Calculated properties

[r²SCAN] CsKAgLaCl6 [F-43m]: density = 3.223 g/cm³, mean distance to the nearest neighbour = 2.939 Å, lattice constant a = 10.92 Å, mean distance from the La site to its 6 nearest neighbours = 2.757 Å
[HSE06@PBE] LiAlH₄ (lithium aluminum hydride) [P4̄3m]: computed band gap = 4.97 eV
[LAK] TiNb2N3 [P-3m1]: density of states within about 0.2 eV of the Fermi level = 0.435 states/eV per atom
[GGA-PBE] Au₂PbPSb [Amm2] (remark: doubtful: it includes the strain energy of another functional's geometry): formation energy = 0.06 eV/atom
[PBE+D4] AlN (aluminum nitride): volume = 10.3 Å³/atom; vs experiment: volume = 10.43 Å³/atom (diffraction)
[GGA-PBEsol] In₂BAs₃ [P3m1], -0.5% uniaxial strain along [0001]: mean transverse strain = 0.152 %
[RPBE] TiTaAlC [P63mc]: density of states within about 0.4 eV of the Fermi level = 0.334 states/eV per atom
[r²SCAN] RbNaCuBr₄ [I4̄m2]: largest spin moment on one atom = 0.495 μB
[GGA-PBEsol] V₆GaSi [Pm3̄], -1.5% biaxial strain in the (001) plane: volume = 12.7 Å³/atom
[HSE06@PBE] Ba₂ZnTeO₆ [Fm3̄m], -2% biaxial strain in the (001) plane: computed smallest direct gap = 2.461 eV
[r²SCAN] alpha-LiH2N [I-4], -1.5% biaxial strain in the (110) plane: lowest optical phonon at the zone centre (negative if imaginary) = 108.5 cm⁻¹, mean electronic relative permittivity = 2.618, long-wavelength refractive index (mean over directions) = 1.618
[r2SCAN+rVV10] Ti₂SiGeN₄O₂ [P1], +1% biaxial strain in the (001) plane (remark: doubtful): mean electron effective mass = 2.82 m_e
[r²SCAN] Ba₂Sc₄ZrNbO₁₂ [Pm] (remark: doubtful): density of states within about 0.4 eV of the Fermi level = 0.136 states/eV per atom
[GGA-PBE] PdNi [Pm-3m]: density = 10.31 g/cm³, mean distance to the nearest neighbour = 2.585 Å, lattice constant a = 2.985 Å, shortest distance from Pd to another atom = 2.585 Å
[r²SCAN] Pb₃Si₄C₃Ge₄ [R3m]: density of states within about 0.4 eV of the Fermi level = 0.257 states/eV per atom
[GGA-PBEsol] 6H-silicon carbide [P6₃mc], started as P63mc (form 1): energy relative to the Imm2 structure = -658.9 meV/atom